Task: estimate the r2SCAN meta-GGA result for Ti4InAl (C2/m).
Answer: largest spin magnetic moment in an atom-centered sphere 0.73 Bohr magnetons

Q: What does r2SCAN+rVV10 give for Hf<sub>4</sub>Fe<sub>2</sub>Bi<sub>5</sub> (P2/m, No. 10)?
A: The largest spin magnetic moment in an atom-centered sphere is 1.47 Bohr magnetons.

Task: estimate the r2SCAN meta-GGA result for NiPt<sub>9</sub>Ga<sub>2</sub> (P4/mmm, No. 123).
Answer: largest spin magnetic moment in an atom-centered sphere 1.13 Bohr magnetons

Q: What does r2SCAN meta-GGA give for Sc2Fe2B2C (C2/m)?
A: The largest spin magnetic moment in an atom-centered sphere is 0.26 Bohr magnetons.

Task: estimate the r2SCAN+U result for MgMnO(PO<sub>4</sub>) (Cc, No. 9).
Answer: largest spin magnetic moment in an atom-centered sphere 3.30 Bohr magnetons and stabilization energy of the best altermagnetic state over the best competing magnetic state -15 meV per magnetic atom

Q: What does r2SCAN meta-GGA give for Mo<sub>3</sub>Cr<sub>2</sub>MnB<sub>4</sub> (Amm2, No. 38)?
A: The largest spin magnetic moment in an atom-centered sphere is 2.79 Bohr magnetons.

Q: What does r2SCAN meta-GGA give for Y<sub>4</sub>FeTe (Pnma, No. 62)?
A: The largest spin magnetic moment in an atom-centered sphere is 2.58 Bohr magnetons and the stabilization energy of the best altermagnetic state over the best competing magnetic state is -40 meV per magnetic atom.

Task: estimate the r2SCAN meta-GGA result for Zr2Co12Si7 (P-6).
Answer: largest spin magnetic moment in an atom-centered sphere 1.29 Bohr magnetons

Task: estimate the r2SCAN+rVV10 result for CoSb<sub>2</sub>O<sub>3</sub>At<sub>2</sub> (P-1, No. 2).
Answer: largest spin magnetic moment in an atom-centered sphere 2.41 Bohr magnetons

Q: What does r2SCAN meta-GGA give for TaFeCoGa (F-43m, No. 216)?
A: The largest spin magnetic moment in an atom-centered sphere is 1.56 Bohr magnetons.

Q: What does r2SCAN+U give for Cu2SnF8 (C2/m)?
A: The largest spin magnetic moment in an atom-centered sphere is 0.81 Bohr magnetons.

Q: What does r2SCAN+U+rVV10 give for MnBrCl (C2/m, No. 12)?
A: The largest spin magnetic moment in an atom-centered sphere is 4.50 Bohr magnetons.

Q: What does r2SCAN meta-GGA give for V<sub>3</sub>RhAu (I4mm, No. 107)?
A: The largest spin magnetic moment in an atom-centered sphere is 0.76 Bohr magnetons.

Q: What does r2SCAN meta-GGA give for MnCuAs (Pnma, No. 62)?
A: The largest spin magnetic moment in an atom-centered sphere is 4.03 Bohr magnetons and the stabilization energy of the best altermagnetic state over the best competing magnetic state is -45 meV per magnetic atom.
As measured, MnCuAs (Pnma) has an ordered moment of 4.3 μB (for Mn, give or take 0.2, at 6 K, by neutron diffraction, on a single crystal of Cu₀.₉₈Mn₀.₉₆As).

Task: estimate the r2SCAN+rVV10 result for K<sub>2</sub>Ce<sub>2</sub>PuSe<sub>6</sub> (C2/m, No. 12).
Answer: largest spin magnetic moment in an atom-centered sphere 4.60 Bohr magnetons

Q: What does r2SCAN meta-GGA give for Ta2Mn3Si (P63/mmc)?
A: The largest spin magnetic moment in an atom-centered sphere is 2.00 Bohr magnetons and the stabilization energy of the best altermagnetic state over the best competing magnetic state is -39 meV per magnetic atom.

Task: estimate the r2SCAN meta-GGA result for YMnSi (P4/nmm).
Answer: largest spin magnetic moment in an atom-centered sphere 3.59 Bohr magnetons

Task: estimate the r2SCAN meta-GGA result for Ta<sub>7</sub>Fe<sub>6</sub> (R-3m, No. 166).
Answer: largest spin magnetic moment in an atom-centered sphere 2.29 Bohr magnetons

Task: estimate the r2SCAN meta-GGA result for YRh<sub>3</sub>O<sub>6</sub> (Cmmm, No. 65).
Answer: largest spin magnetic moment in an atom-centered sphere 0.70 Bohr magnetons

Q: What does r2SCAN meta-GGA give for LaMnN<sub>3</sub> (P-1, No. 2)?
A: The largest spin magnetic moment in an atom-centered sphere is 2.51 Bohr magnetons.

Task: estimate the r2SCAN+U result for La4Cu3MoO12 (P21/m).
Answer: largest spin magnetic moment in an atom-centered sphere 0.62 Bohr magnetons

Task: estimate the r2SCAN meta-GGA result for Mn2RhS4 (Imma).
Answer: largest spin magnetic moment in an atom-centered sphere 4.02 Bohr magnetons, average spin splitting in the highest 1 eV of occupied states 0.047 eV, mean spin splitting ⟨ΔE<sub>s</sub>⟩ of the empty bands (lowest 1 eV) 0.052 eV, highest degree of spin polarisation of an electric current 25 % and stabilization energy of the best altermagnetic state over the best competing magnetic state 7.7 meV per magnetic atom

Task: estimate the r2SCAN+U+rVV10 result for KMnSbI<sub>6</sub> (P312, No. 149).
Answer: largest spin magnetic moment in an atom-centered sphere 4.62 Bohr magnetons

Task: estimate the r2SCAN meta-GGA result for CsIrTeO<sub>6</sub> (Imma, No. 74).
Answer: largest spin magnetic moment in an atom-centered sphere 0.67 Bohr magnetons and stabilization energy of the best altermagnetic state over the best competing magnetic state -7.4 meV per magnetic atom